Computed values

Measurements on Al2O3 (corundum, R-3c) find a density of 4 g/cm³ (ruby). DFT-PBE gives Al2O3 in R3m a density of 3.639 g/cm³, a mean distance to the nearest neighbour of 1.883 Å, a lattice constant a of 3.035 Å, a lattice constant c of 17.50 Å and a shortest distance from Al to another atom of 1.752 Å.

DFT-PBE predicts that LiTlSnSb2 in P-4m2 has a density of 5.352 g/cm³, a mean distance to the nearest neighbour of 2.996 Å, a lattice constant a of 4.668 Å, a lattice constant c of 8.168 Å and a mean distance from the Sb site to its 4 nearest neighbours of 2.921 Å.

Measurements on FeP2 (Pnnm) find a density of 5.12 g/cm³ (X-ray) and a = 4.99 Å (oP6, on the paper's own axes). DFT-PBE gives zuktamrurite (FeP2) a density of 5.088 g/cm³, a mean distance to the nearest neighbour of 2.247 Å, a lattice constant a of 4.975 Å, a lattice constant b of 5.660 Å, a lattice constant c of 2.730 Å and a mean distance from the P site to its 4 nearest neighbours of 2.258 Å.

DFT-PBEsol gives KVOTe in Pmm2 a density of 3.830 g/cm³, a mean distance to the nearest neighbour of 2.285 Å, a lattice constant a of 3.364 Å, a lattice constant b of 4.896 Å, a lattice constant c of 6.151 Å and a mean distance from the Te site to its 2 nearest neighbours of 2.697 Å.

DFT (r2SCAN) gives Sc2LuAlO6 in P-6m2 a density of 5.392 g/cm³, a mean distance to the nearest neighbour of 2.007 Å, a lattice constant a of 3.422 Å, a lattice constant c of 11.78 Å and a mean distance from the Lu site to its 5 nearest neighbours of 2.074 Å.

DFT-PBE predicts that Al4PAs3 in P3m1 has a density of 3.310 g/cm³, a mean distance to the nearest neighbour of 2.442 Å, a lattice constant a of 4.003 Å, a lattice constant c of 13.15 Å and a mean distance from the Al site to its 4 nearest neighbours of 2.456 Å.

DFT-PBE predicts that HfVO4 in I-4m2 has a density of 6.451 g/cm³, a mean distance to the nearest neighbour of 1.969 Å, a lattice constant a of 3.874 Å, a lattice constant c of 10.06 Å and a mean distance from the V site to its 6 nearest neighbours of 1.963 Å.

In experiments on V2O3 (R-3c), the density is 4.87 g/cm³ (293 K) and a = 4.955 Å (corundum). DFT (LDA) gives rhombohedral V2O3 a density of 5.499 g/cm³, a mean distance to the nearest neighbour of 1.921 Å, a lattice constant a of 4.707 Å, a lattice constant c of 14.15 Å and a mean distance from the V site to its 6 nearest neighbours of 1.961 Å.

DFT-PBEsol gives NaLiFe2Sb2 in P4mm a density of 5.360 g/cm³, a mean distance to the nearest neighbour of 2.704 Å, a lattice constant a of 3.764 Å, a lattice constant c of 8.422 Å and a mean distance from the Sb site to its 4 nearest neighbours of 2.607 Å.

DFT (r2SCAN) predicts that HfP2S6 in Fdd2 has a density of 2.912 g/cm³, a mean distance to the nearest neighbour of 2.077 Å, a lattice constant a of 7.971 Å, a lattice constant b of 11.43 Å, a lattice constant c of 21.67 Å and a mean distance from the Hf site to its 6 nearest neighbours of 2.546 Å.

DFT-PBE gives LaAl3O6 in R3 a density of 5.077 g/cm³, a mean distance to the nearest neighbour of 1.944 Å, a lattice constant a of 5.146 Å, a lattice constant c of 13.52 Å and a mean distance from the La site to its 6 nearest neighbours of 2.498 Å.

Experiment gives TiRu (Pm-3m) a = 3.06 Å. DFT-PBE gives B2 TiRu in Pm-3m a density of 8.467 g/cm³, a mean distance to the nearest neighbour of 2.667 Å, a lattice constant a of 3.080 Å and a mean distance from the Ru site to its 8 nearest neighbours of 2.667 Å.

DFT-PBEsol predicts that Ga3Al3Bi2N4 in Cm has a density of 6.817 g/cm³, a mean distance to the nearest neighbour of 2.085 Å, a lattice constant a of 6.049 Å, a lattice constant b of 11.24 Å, a lattice constant c of 5.474 Å and a β of the conventional cell of 90.13 °.

DFT-PBE predicts that AlNbTe2 in P-3m1 has a density of 6.465 g/cm³, a mean distance to the nearest neighbour of 2.900 Å, a lattice constant a of 3.676 Å, a lattice constant c of 8.231 Å and a mean distance from the Al site to its 12 nearest neighbours of 3.377 Å.

DFT-PBE predicts that TaV3C4 in Cmmm has a density of 8.238 g/cm³, a mean distance to the nearest neighbour of 2.104 Å, a lattice constant a of 6.006 Å, a lattice constant b of 8.498 Å, a lattice constant c of 3.016 Å and a mean distance from the V site to its 6 nearest neighbours of 2.113 Å.

DFT-PBE gives HgCdSTe in P-4m2 a density of 6.280 g/cm³, a mean distance to the nearest neighbour of 2.677 Å, a lattice constant a of 4.459 Å, a lattice constant c of 12.57 Å and a mean distance from the Cd site to its 4 nearest neighbours of 2.721 Å.